DFT results

DFT (r2SCAN) predicts that Li2CdGeO4 in I-42m has an atomic volume of 11.5 Å^3/atom. In the lab, Li2CdGeO4 (Pmn21) shows a volume of 11.65 Å³/atom (diffraction).